Within PBE+D3(BJ), cubic PbCsBr$_3$ is found to have a bulk modulus of 21 GPa. When PbCsBr3 (orthorhombic perovskite, Pnma) is measured, the bulk modulus is 17.5 GPa (300 K, high-pressure synchrotron powder XRD). Within SevenNet-l3i5 (machine-learned potential), Cd2SSe [P4/mmm] is found to have a bulk modulus of 67 GPa. Within MACE-MPA-0 (machine-learned potential), LaCeH$_6$ (lanthanum cerium hydride) [R-3m, #166] is found to have a bulk modulus of 77 GPa. NbN (niobium nitride) [I4$_1$md, #109] was studied in PBE, where its bulk modulus equals 314 GPa. Experimentally, NbN (hexagonal epsilon-NbN, P63/mmc) has a bulk modulus of 373.3 GPa (ceramic, 300 K, ultrasonic interferometry). Within MACE-MPA-0+D3(BJ) (machine-learned potential), HgCs$_2$S$_2$O$_6$ [R-3m, #166] is found to have a bulk modulus of 37 GPa. Within MACE-MPA-0 (machine-learned potential), TaBaPO$_2$ [P4/mmm, #123] is found to have a bulk modulus of 118 GPa. Within WC, SrTe$_2$ (strontium telluride) [I4/mcm, #140] is found to have a bulk modulus of 38 GPa. Within PBEsol, KInSn intermetallic [F-43m, #216] is found to have a bulk modulus of 26 GPa. Within GFN1-xTB (tight binding), GaB4N3P2 [R3m] is found to have a bulk modulus of 191 GPa. TiNbMo$_2$O$_{10}$ (titanium niobium molybdenum oxide) [P4mm, #99] was studied in PET-OMat-S (machine-learned potential), where its bulk modulus equals 61 GPa. hexagonal Mg4AsBr5 [No. 189] was studied in SevenNet-l3i5 (machine-learned potential), where its bulk modulus equals 31 GPa. Within PET-MAD-S 1.6 (machine-learned potential), Al7Mo [Pm-3] is found to have a bulk modulus of 114 GPa.